* monoclinic K₂ThIBr₅ (Cm): r²SCAN+D3(BJ) (remark: doubtful) orientationally averaged effective hole mass (harmonic average) 3.713 m_0
* orthorhombic Sn₃ZnO₄ (Amm2), -3% biaxial strain in the (001) plane: r²SCAN+D3(BJ) lowest optical phonon frequency at Γ (imaginary shown as negative) 77.66 cm^-1
* tetragonal Fr₄Na₄Te₃Se (I4mm), +3% uniaxial strain along [110]: r2SCAN cell volume per atom 40.8 A^3/atom
* tetragonal Na₂CdSiSe₄ (I4̄): r2SCAN (remark: without LO-TO splitting) top zone-centre optical mode 415 cm^-1
* MgPb4S5 (R-3m): r²SCAN+rVV10 ΔE_f -0.89 eV atom⁻¹
* tetragonal InGa₃Al₂N₆ (P4̄m2): PET-OMAD-S (machine-learned potential) cell volume per atom 11.7 A^3/atom
* HgZn4Te5 (I-4m2), +2.4% shear strain between [100] and [001]: r2SCAN lowest optical phonon frequency at Γ (imaginary shown as negative) 23.93 cm^-1
* 3R-YCuO₂, +2% biaxial strain in the (11-20) plane: DD-RSH-CAM+SOC computed band gap E_g 4.95 eV; vs measured: unstrained YCuO2 (phase not stated): optical gap 3.5 eV
* V4Cr2N3 (C2): r2SCAN lowest optical phonon frequency at Γ (imaginary shown as negative) 173.4 cm^-1
* hexagonal Pd₅Mg (P6̄2m): PBEsol e-ph resistivity at 300 K (I ∥ ab) 18.13 μΩ cm, phonon-limited electrical resistivity ρ_c at 300 K 24.87 μΩ cm, electron-phonon coupling parameter 0.230, electron mean free path λ (300 K) 8.023 nm
* tetragonal TiVCo₂As₂ (P4̄m2): r2SCAN magnetic moment per atom 0.17 μB/atom
* monoclinic In₆Al₂N₅As₃ (Cm): PBEsol electronic density of states near the Fermi level (within about 0.4 eV) 0.130 states/eV per atom
* orthorhombic HgZnS₂ (Pna2₁), +1% biaxial strain in the (001) plane: HLE16 computed band gap E_g 1.93 eV
* rhombohedral BaSrPdGa (R3m): vdW-DF (remark: doubtful: it relaxed to a cell whose proportions differ from the given one's by over 8%) electronic density of states near the Fermi level (within about 0.2 eV) 0.922 states/eV per atom, average Fermi velocity 3.375 10⁵ m/s
* orthorhombic Al₄CSO₃ (Cmc2₁): PBEsol (remark: doubtful) orientationally averaged effective hole mass (harmonic average) 2.618 m_0
* tetragonal LiYOS (P4/nmm): PBEsol cell volume per atom 15.2 A^3/atom
* monoclinic Zr₄Ga₃Si₅ (Cm): PET-OMat-S (machine-learned potential) lowest optical phonon frequency at Γ (imaginary shown as negative) 102.2 cm^-1
* trigonal Sr₃As₂ (P3̄m1): PBEsol electron band mass 0.42 m_0
* rock-salt GaN (Fm-3m), -1% biaxial strain in the (111) plane: GFN1-xTB (tight binding) cell volume per atom 10.8 A^3/atom; vs measured: unstrained GaN (P63mc): volume 11.52 Å³/atom (diffraction)
* orthorhombic Ag₂HgGeS₂Se₂ (Fmm2): PET-OMat-S (machine-learned potential) bulk modulus B_0 47 GPa
* tetragonal Rh₅Co (P4/mmm), at 3 GPa: LDA electronic density of states near the Fermi level (within about 0.4 eV) 1.405 states/eV per atom, highest spin magnetic moment among all atomic sites 1.220 Bohr magnetons
* tetragonal TiAl₂Si (I4̄m2): OFR2 cell volume per atom 14.5 A^3/atom
* orthorhombic NbP (Pnma): PBEsol mass per unit volume 6.481 g/cm^3, average nearest-neighbour interatomic distance 2.482 Å, lattice parameter a 5.967 Å, cell parameter along the b axis 3.298 Å, c-axis lattice parameter 6.451 Å, mean distance d_avg of the 6 nearest atoms from the Nb site 2.563 Å; vs measured: NbP (β, I41md): density 6.54 g/cm³ (X-ray)
* monoclinic Mg₂Hg₄Se₅S (Cm), +0.75% biaxial strain in the (100) plane: r²SCAN+D4 strain energy 0.664 meV/atom, avg. in-plane stress (+ = tension) 0.514 GPa